First-principles data

- Sr2Au3Ga in Pmm2, Zn substituting for Ga, 1 in 4: r2SCAN lattice parameter a 4.056 Å, lattice parameter b 4.627 Å, cell length c 8.076 Å, ⟨d⟩ from the doped site to its 3 NNs 2.580 Å, volumetric strain based on volume per atom 0.189 %
- Ag1 Br6 Fr2 Mo1 in Fm-3m, No. 225, Cs incorporated on the Fr sublattice, 1 out of 8: r2SCAN lattice parameter a 10.97 Å, ⟨d⟩ from the doped site to its 12 NNs 3.866 Å, volumetric strain based on volume per atom -0.187 %
- TiPt8 in I4/mmm, Au substituting for Ti, 20% Au: r2SCAN lattice parameter a 8.342 Å, cell length c 3.940 Å, ⟨d⟩ from the doped site to its 12 NNs 2.797 Å, volumetric strain based on volume per atom 0.529 %
- Ga1 In5 Se6 in P3m1, No. 156, Al incorporated on the In sublattice (site 2 of 5), 1 out of 20: r2SCAN+D3(BJ) lattice parameter a 3.964 Å, cell length c 25.11 Å, ⟨d⟩ from the doped site to its 4 NNs 2.502 Å, volumetric strain based on volume per atom -0.703 %
- Na2 O3 Ti1 in C2/c, No. 15: HSE06 lattice parameter a 9.929 Å, lattice parameter b 6.470 Å, cell length c 5.525 Å, D_calc 2.941 g/cc, ⟨d_NN⟩ 1.989 Å, conventional unit cell angle β 115.5 degrees [experimental value: a = 13.021, b = 13.922, c = 9.526 Å (beta, monoclinic, powder XRD, on the paper's own axes); Na2 O3 Ti1 (phase not stated): density = 3.19 g/cm³]
- Al1 Ba1 Pd1 Sr1 in R3m, No. 160: r2SCAN lattice parameter a 4.436 Å, cell length c 26.00 Å, D_calc 4.028 g/cc, ⟨d_NN⟩ 2.978 Å, shortest interatomic distance d_min 2.561 Å
- O1 Sc1 in R-3m, No. 166, Ta incorporated on the Sc sublattice (6-fold site), 3.85% Ta doping: r2SCAN lattice parameter a 3.302 Å, cell length c 18.08 Å, ⟨d⟩ from the doped site to its 6 NNs 2.091 Å, volumetric strain based on volume per atom 0.049 %
- cubic BP, Cu incorporated on the B sublattice, 1 out of 27: r2SCAN lattice parameter a 4.556 Å, ⟨d⟩ from the doped site to its 4 NNs 2.134 Å, volumetric strain based on volume per atom 1.599 %
- As2 B4 P1 Sb1 in Cm, No. 8: r2SCAN lattice parameter a 11.32 Å, lattice parameter b 3.417 Å, cell length c 5.942 Å
- SrPdTe in P63/mmc: r2SCAN lattice parameter a 4.648 Å, cell length c 8.528 Å
- Ga5Al3Sb8 in Pm, Zn substituting for Al (site 2 of 2), 1 in 6: r2SCAN lattice parameter a 7.522 Å, lattice parameter b 8.700 Å, cell length c 7.523 Å, ⟨d⟩ from the doped site to its 4 NNs 2.625 Å, volumetric strain based on volume per atom -0.446 %
- Al5 As3 Ga1 Sb3 in P3m1, No. 156, P incorporated on the As sublattice (next to 1 Al and 3 Ga), 1 out of 12: r2SCAN lattice parameter a 4.187 Å, cell length c 20.54 Å, ⟨d⟩ from the doped site to its 4 NNs 2.457 Å, volumetric strain based on volume per atom -0.434 %
- Ga5 In1 Se3 Te3, 2D sheet: r2SCAN lattice parameter a 3.979 Å, lattice parameter b 23.48 Å, thickness between the outermost atoms 5.493 Å
- Br1 H1 N2 Sr4 in R-3m, No. 166: r2SCAN lattice parameter a 3.874 Å, cell length c 40.89 Å
- Au1 Ca2 Ge4 Pt3 in P-4m2, No. 115: r2SCAN lattice parameter a 4.369 Å, cell length c 10.06 Å
- N2 Ti1 Zr1 in C2, No. 5, W incorporated on the Ti sublattice (site 2 of 3), 1 out of 8: PBEsol lattice parameter a 10.78 Å, lattice parameter b 6.236 Å, cell length c 5.373 Å, ⟨d⟩ from the doped site to its 6 NNs 2.172 Å, volumetric strain based on volume per atom 0.209 %